Computed values

With HSE, we obtain for Al5 N6 Sc1 (P-4m2) (-1.6% equibiaxial strain in (110)) a calculated Eg of 3.8 eV.

Calculations on CoPdAg2In (P3m1) (+2.4% biaxial strain in the (0001) plane) with PBEsol+SOC yield a density of states N(E) averaged over approximately EF ± 0.2 eV of 1.040 states/eV per atom, a maximum spin magnetic moment on a single atom of 1.898 μB and a largest orbital moment magnitude on any atom of 0.186 μB.

Calculations on Cu1 Ti1 Zr2 (P42/mmc) with PET-MAD-S 1.6 (machine-learned potential) yield a formation enthalpy of 0.0 eV per atom.

With rigid-ion Morse (force field), we obtain for thortveitite (Sc2Si2O7) (C2/m) (uniaxial strain ∥ [001]: +1%, transverse dimensions constant) a strain energy Es of 1.004 meV/atom and a uniaxial stress (+ tensile, − compressive) of 2.735 GPa.

Calculations on HgIn2Te4 (P-42m) with HSE12 yield a highest phonon frequency at q = 0 for the cell used in the calculation of 180.0 cm⁻¹.

With GGA-PBEsol, we obtain for C3 Cr1 Si1 Ti1 (P3m1) a lowest Γ-point phonon frequency excluding acoustic modes (imaginary reported as negative) of 81.84 cm⁻¹.

Calculations on K2AlTlTe4 (I-42m) with PBEsol+D3(BJ) yield a highest phonon frequency at q = 0 for the cell used in the calculation of 294.2 cm⁻¹ and an alloy formation enthalpy from the I4/mcm parent compounds KTlTe2 and KAlTe2 of 8.716 meV/atom.

Calculations on Al2 Ga1 In1 N4 (P-42m) (at 2.5 gigapascals) with HSE yield a calculated smallest direct gap of 3.219 eV.

With PBEsol+SOC, we obtain for HfCoPt2 (P4/mmm) a net magnetic moment μ of 0.2 μB/atom.

Calculations on rock-salt AlN ((001) in-plane biaxial strain of +1%, no out-of-plane cell relaxation) with HSE yield a calculated smallest direct gap of 6.989 eV. Experiment gives AlN (F-43m) a smallest direct gap of 5.93 eV (film, spectroscopic ellipsometry).

With DFT-LDA, we obtain for BaAu2SiSe4 (I222) (remark: doubtful: it relaxed to a cell whose proportions differ from the given one's by over 8%) a V/N of 25 Å3/atom.

Calculations on Ag2 Al3 La1 (P6/mmm) with HSE (remark: without LO-TO splitting) yield an ω_max(Γ) of 367 cm⁻¹.

With r²SCAN, we obtain for Au1 V5 (Cmmm) a density ρ of 9.041 g/cm^3, an average nearest-neighbor distance of 2.497 Å, a length of lattice vector a of 4.411 Å, a lattice constant b of 12.26 Å, a lattice constant c of 3.067 Å and a mean bond length between the Au site and its 14 nearest neighbours of 2.829 Å.

Calculations on orthorhombic Ag3Sn (-0.75% uniaxial strain parallel to [010]) with r²SCAN yield a lowest Γ-point phonon frequency excluding acoustic modes (imaginary reported as negative) of 60.76 cm⁻¹.

Calculations on GeMo2SiSb2 (P-4m2) with r²SCAN yield a density ρ of 8.297 g/cm^3, an average nearest-neighbor distance of 2.682 Å, a length of lattice vector a of 3.667 Å, a lattice constant c of 7.980 Å and a mean bond length between the Mo site and its 9 nearest neighbours of 2.768 Å.

Calculations on Al1 S4 W1 (Cmmm) (shear strain of +1.8% between the [100] and [001] directions) with MACE-MPA-0 (machine-learned potential) (remark: without LO-TO splitting) yield an ω_max(Γ) of 405 cm⁻¹.

Calculations on Ca2 Cd1 S3 (Immm) with GGA-PBEsol (remark: without LO-TO splitting) yield an ω_max(Γ) of 420 cm⁻¹.

With r²SCAN, we obtain for Al3 As1 P2 (P3m1) (+1.5% uniaxial strain parallel to [1-100]) a length of lattice vector a of 3.957 Å, a lattice constant c of 9.570 Å, a density ρ of 2.815 g/cm^3, an average nearest-neighbor distance of 2.384 Å, a shortest Al nearest-neighbour distance of 2.370 Å and a longest Al–X distance (X = first-shell neighbor) of 2.453 Å.

Calculations on S2 Sc2 Te1 (Immm) with LMBJ yield a harmonic average of the effective mass of holes over crystal directions of 0.337 m_0.

With r²SCAN, we obtain for rock-salt CdSe (at 1 gigapascals) a length of lattice vector a of 5.665 Å, a density ρ of 6.991 g/cm^3, an average nearest-neighbor distance of 2.833 Å, a shortest Se nearest-neighbour distance of 2.833 Å, a longest Se–X distance (X = first-shell neighbor) of 2.833 Å and a volumetric change of -1.356 %. In the lab, CdSe (hexagonal, P63mc) at ambient pressure shows a density of 5.67 g/cm³.

Calculations on ordered Sc0.8In0.2N (Immm) with r²SCAN yield a harmonic average of the effective mass of holes over crystal directions of 0.482 m_0, a Hill-averaged shear modulus GH of 145.5 GPa, a VRH Young's modulus of 353.3 GPa, a polycrystalline Poisson's ratio ν (Hill average) of 0.214 and a polycrystalline longitudinal sound velocity of 8.801 km s⁻¹.

With r²SCAN, we obtain for SrPtCuZn (R3m) a V/N of 21 Å3/atom.

With r²SCAN, we obtain for As4 In7 P3 (R3m) a calculated Eg of 0.3 eV.

With PET-OMAD-S (machine-learned potential), we obtain for C2 Si1 Ti1 (Cm) a Hill-averaged shear modulus GH of 69.37 GPa, a VRH Young's modulus of 184.8 GPa, a polycrystalline Poisson's ratio ν (Hill average) of 0.332, a polycrystalline longitudinal sound velocity of 8.800 km s⁻¹, a polycrystalline transverse sound velocity of 4.412 km s⁻¹ and a Debye characteristic temperature from elastic data of 650.0 K.